First-principles data

compound & space group & system & functional & remark & highest Γ-point phonon frequency [1/cm] & lab value \\
\hline
In3NAsSb & P3m1 & - & MACE-MPA-0 (machine-learned potential) & without LO-TO splitting & 478 & - \\
CuIr3 & Cmmm & - & PET-OMat-S (machine-learned potential) & without LO-TO splitting & 210 & - \\
Sc2TiO5 & Cmc21 & - & MACE-MPA-0 (machine-learned potential) & without LO-TO splitting & 860 & - \\
La6O2Pb3 & I4/mmm & lattice parameters set to La6Sn3O2 values & PBEsol & without LO-TO splitting & 289 & - \\
La3OY & Pm-3m & pressure: 1 GPa & PBEsol & without LO-TO splitting & 305 & - \\
Co3Ga4Mn & P4/mmm & - & HSE06 & doubtful; without LO-TO splitting & 231 & - \\
L12-ordered CoNi3 & - & - & SOGGA & without LO-TO splitting & 297 & - \\
ClPo & C2/m & +2.25% biaxial strain parallel to (001) & r²SCAN+D3(BJ) & without LO-TO splitting & 250 & - \\
BaVNiSb2 & I-4m2 & - & r2SCAN & without LO-TO splitting & 267 & - \\
TiRhCuGa & F-43m & - & r2SCAN & without LO-TO splitting & 244 & - \\
dititanium nitride & P-3m1 & +2.4% shear, axes [11-20] and [1-100] & HSE03 & without LO-TO splitting & 607 & - \\
NaS2TlZn & C2/m & - & r2SCAN & without LO-TO splitting & 279 & - \\
Mg3MoP4 & Pmn21 & - & r2SCAN & without LO-TO splitting & 427 & - \\
ordered Sn0.2Si0.4Ge0.4 & Cm & pressure: 1 GPa & r2SCAN & without LO-TO splitting & 408 & - \\
K2NiF4-type dicalcium silicate & I4/mmm & - & PBEsol & without LO-TO splitting & 739 & - \\
AsGe2PRu4Sr2 & Amm2 & +2% biaxial (100) strain at constant perpendicular cell length & PBEsol & without LO-TO splitting & 375 & - \\
BiMn2 & P4/nmm & - & r2SCAN & not the ground state; doubtful; without LO-TO splitting & 178 & - \\
potassium hexafluoroarsenate & R-3 & - & PBEsol & without LO-TO splitting & 656 & highest zone-centre phonon = 703 cm⁻¹ (powder, infrared absorption) \\
MoSi2-type PdTi2 & - & -0.75% uniaxial deformation along [100] & EAM (force field) & without LO-TO splitting & 252 & - \\
Y6Co4NiPd & I4/mmm & - & PBEsol & without LO-TO splitting & 201 & - \\
ruthenium tetroxide & I-42m & pressure: 1.5 GPa & HSE06+D3 & without LO-TO splitting & 1011 & - \\
HfIr2 & Cmmm & - & PBEsol & without LO-TO splitting & 186 & - \\
titanium monosulfide & I41md & - & LDA & without LO-TO splitting & 398 & - \\
hexagonal GeMn3 & - & +2.4% biaxial (11-20) strain at constant perpendicular cell length & PBEsol & without LO-TO splitting & 294 & - \\